| Compound | Symmetry | System | Functional | Remark | Result | observed |
|---|---|---|---|---|---|---|
| monoclinic VSnTe₄ | #10 | neutral point defect Vac_V, 24-atom cell, chemical potentials of the pure elements | r2SCAN+rVV10 | doubtful: it includes the strain energy of another functional's geometry | formation energy 2.52 eV | - |
| (110)-oriented tetragonal FePt₂Hg surface | #123 | 4.1-Å-thick slab | DFT-LDA | - | magnetic moment 0.98 μB/atom | - |
| rhombohedral GeBi₂Te₄ | #166 | - | rev-vdW-DF2 | - | lattice constant a 4.363 Å; lattice constant c 41.41 Å | a = 4.328, c = 41.358 Å (powder XRD) |
| trigonal HfSnS₄ | #164 | neutral point defect V_Hf, 24-atom cell, chemical potentials of the pure elements | PBE+D3(BJ) | - | formation energy 8.06 eV | - |
| rhombohedral ScIn₂GaO₆ | #146 | point defect Sn_Ga, site fraction 1/4 | DFT (PBE) | - | lattice constant a 5.425 Å; lattice constant c 14.52 Å; mean distance from the doped site to its 6 nearest neighbours 2.124 Å; change in volume per atom 2.539 % | - |
| rhombohedral ScCdInO₄ | #160 | neutral point defect Cdᵢ, 28-atom cell, chemical potentials of the pure elements | vdW-DF-C09 | doubtful: it includes the strain energy of another functional's geometry | formation energy 3.32 eV | - |
| monoclinic HfVS₄ | #10 | - | LDA (VWN) | - | magnetic moment 0.15 μB/atom | - |
| Si2GeO6 | C2 | - | DFT (PBE) | - | volume 13.7 Å³/atom | - |
| (112̄0)-oriented rhombohedral PbCdTe₂ surface | #166 | 4.4-Å-thick slab | DFT (PBEsol) | - | surface energy 0.21 J/m2 | - |
| RuNi | - | (101)-oriented slab, film thickness ~8 Å, {111}-oriented with respect to the parent cubic axes | r2SCAN meta-GGA | - | density of states within about 0.2 eV of the Fermi level 1.315 states/eV per atom | - |
| trigonal Ga₆P₂NAs₃ | #157 | - | PBE+D3 | - | volume 20.2 Å³/atom | - |
| monoclinic Hf₄TiC₂N₃ | #8 | point defect Zr_Hf (site 2 of 4), site fraction 1/12 | DFT (PBEsol) | - | substitution energy 0.19 eV | - |